1. Ge6SSe3Te2 (P3m1): r²SCAN cell volume per atom 24.6 A^3/atom
2. Ru-Al compound RuAl2 (Fm-3m, cubic): SCAN+rVV10 cell volume per atom 16.1 A^3/atom
3. scandium indium gallium nitride Sc2InGaN4 (Ima2, orthorhombic), external pressure of 2.5 GPa: PET-MAD-S 1.6+D3(BJ) (machine-learned potential) cell volume per atom 13.6 A^3/atom
4. CdZrO3 (cadmium zirconate) (Pnma, orthorhombic): GGA-PBEsol cell volume per atom 12.5 A^3/atom
5. Mn-Pt compound Mn3Pt (Pm-3m, cubic), ↑↑↓ spin order: TM (remark: doubtful) cell volume per atom 12.5 A^3/atom
6. NbMoRu2Co2 (Cm): SevenNet-l3i5 (machine-learned potential) cell volume per atom 13.7 A^3/atom
7. hafnium bismuth antimonide Hf2BiSb3 (Fmm2, orthorhombic): GGA-PBEsol cell volume per atom 23.7 A^3/atom
8. C4Cl6 (C2/m, monoclinic), external pressure of 3 GPa: rVV10 cell volume per atom 18.6 A^3/atom
9. lutetium titanium niobium oxide Lu2TiNbO7 (Cmcm, orthorhombic): GGA-PBEsol cell volume per atom 11.8 A^3/atom
10. zirconium nickel platinum germanide Zr4NiPt3Ge4 (Pm, monoclinic): PET-OMat-S (machine-learned potential) cell volume per atom 17.0 A^3/atom
11. Ruddlesden–Popper Sr4V3O10: r²SCAN (remark: not the ground state) cell volume per atom 12.1 A^3/atom
12. tetrataenite (NiFe): GAM (remark: not the ground state) cell volume per atom 11.7 A^3/atom [expt.: volume = 11.49 Å³/atom (diffraction)]
13. tetragonal strontium titanate (I4/mcm, tetragonal), +1.5% isotropic strain within the (110) plane: rigid-ion Morse (force field) (remark: doubtful) cell volume per atom 12.3 A^3/atom [expt.: unstrained SrTiO3 (I4/mcm): volume = 11.84 Å³/atom (diffraction)]
14. C14H18Ag2Cl4N2 (C2/m, monoclinic): rVV10 cell volume per atom 11.1 A^3/atom
15. lead sulfide PbS3 (P21/m, monoclinic), external pressure of 6 GPa: r²SCAN+rVV10 cell volume per atom 21.3 A^3/atom
16. Mg2SiGeP2As2 (C2), C2 order with 67% unlike pairs: PET-OMat-S+D3(BJ) (machine-learned potential) cell volume per atom 22.4 A^3/atom
17. strontium zirconium nitride SrZrN2 (I-42d, tetragonal), external pressure of 3 GPa: GGA-PBEsol cell volume per atom 16.6 A^3/atom
18. ruthenium gallium germanide Ru3GaGe2 (P6/mmm, hexagonal), P6/mmm-ordered, unlike-pair fraction 60%: GGA-PBEsol cell volume per atom 16.4 A^3/atom
19. C3H5Br5NNb (Pna21): r²SCAN+rVV10 cell volume per atom 19.2 A^3/atom
20. Mo4TiSSe9 (P3m1): r²SCAN+rVV10 cell volume per atom 20.5 A^3/atom
21. BeZn2Se2Te (P3m1, trigonal): GGA-PBEsol cell volume per atom 22.3 A^3/atom
22. Mn-Ni-Ga compound MnNi5Ga6 (Immm, orthorhombic): GGA-PBEsol (remark: not the ground state) cell volume per atom 12.0 A^3/atom
23. Ba-Mg compound Ba5Mg (Cmmm, orthorhombic): PET-OMat-S (machine-learned potential) cell volume per atom 54.8 A^3/atom
24. Sr4Ga6O12S (I-43m), +1.5% biaxial strain in the (001) plane: PET-OMat-S (machine-learned potential) cell volume per atom 19.3 A^3/atom
25. Au-Pd compound AuPd4 (I4/mmm, tetragonal): GGA-PBEsol cell volume per atom 15.0 A^3/atom
26. tetragonal CsO2 (I4/mmm): optB88-vdW cell volume per atom 22.6 A^3/atom [expt.: volume = 24.55 Å³/atom (diffraction)]
27. Zn2RhAl3 (R-3m), at 10 GPa: PET-OMat-S (machine-learned potential) cell volume per atom 14.6 A^3/atom
28. MgSiO3 (magnesium metasilicate) (P21/c, monoclinic), +1% isotropic strain within the (100) plane: r²SCAN cell volume per atom 10.6 A^3/atom [expt.: unstrained MgSiO3 (Pbca): volume = 10.39 Å³/atom (diffraction)]
29. lead aluminum tin oxide PbAl2SnO6 (P4/mmm, tetragonal): rSCAN cell volume per atom 10.2 A^3/atom
30. ReWS3Se (P3m1, trigonal): r²SCAN+D3(BJ) cell volume per atom 18.6 A^3/atom
31. GaSiGe2C3N (Pm, monoclinic): r²SCAN cell volume per atom 11.4 A^3/atom
32. diaboleite (H4Pb2CuO4Cl2): SevenNet-l3i5 (machine-learned potential) cell volume per atom 15.4 A^3/atom [expt.: volume = 14.63 Å³/atom (diffraction)]